First-principles data

β-bismuth ferrite (space group Pnma) by r2SCAN+U => volume 12.0 Å³ per atom [lab value: BiFeO3 (R3c): volume = 12.46 Å³/atom (298 K, diffraction)]
NiCoO₂ (space group R3̄m) by hybrid DFT (HSE06) => volume 9.3 Å³ per atom
Si₃BN₅ (space group R3̄) by DFT (r2SCAN) => volume 10.1 Å³ per atom
V₆CoP (space group Pm3̄) by DFT (r2SCAN) => shear modulus 104 GPa, Young's modulus 268 GPa
Zr₄Mn₆InGa (space group P3̄m1) by DFT (r2SCAN) => net moment 0.00 μB per atom
CsZr3F13 (space group P63mc) by DFT (r2SCAN) => energy of formation -3.94 eV per atom
GaCr₂TiN₂ (space group P6₃/mmc) by DFT (r2SCAN) => volume 11.1 Å³ per atom
Ti₂Zn₃Ge (space group Cmcm) by DFT (r2SCAN) => energy of formation -0.36 eV per atom
dihydroxyaluminum sodium carbonate (NaAl(CO₃)(OH)₂) (space group Imma) by DFT (r2SCAN) => volume 9.7 Å³ per atom [lab value: volume = 9.84 Å³/atom (diffraction)]
titanium monohydride (TiH) (space group Fm3̄m) by DFT (r2SCAN) => density 4.46 g/cm³, energy above competing phases 57 meV/atom, cohesive energy 3.87 eV/atom, states at Fermi level 0.78 per eV per atom
MgBe₄C₂HF (space group P6₃mc) by DFT (r2SCAN) => net moment 0.00 μB per atom
La₃V₄O₁₂ (space group P2₁/m) by DFT (r2SCAN) => largest atomic moment 0.91 μB, magnetisation 0.00 T, size of the spin polarisation at Fermi level 1 %
beryllium oxide (BeO) (space group I4₁md) by DFT (r2SCAN) => density 2.40 g/cm³, energy above competing phases 354 meV/atom, cohesive energy 5.94 eV/atom [lab value: BeO (P63mc): density = 3.008 g/cm³ (298 K), cohesive energy = 6.09 eV per atom]
Fe₈Rh₇Ag (space group Pm3̄m) by DFT (r2SCAN) => largest atomic moment 3.39 μB, magnetisation 1.80 T, size of the spin polarisation at Fermi level 78 %, lead of parallel spins over the best other order 64 meV per magnetic atom
La₂Re₃O₉ (space group Imma) by hybrid DFT (HSE06) => net moment 0.00 μB per atom
Ti2VGa (space group Cmcm), bands: pbesol by PBEsol+Gutzwiller => mass enhancement by the Gutzwiller approximation 1.12, electronic heat capacity coefficient γ by the Gutzwiller approximation, per formula unit 12.7 mJ/(mol K²), root-mean-square local moment along one axis by the Gutzwiller approximation, on the most magnetic site 1.80 μB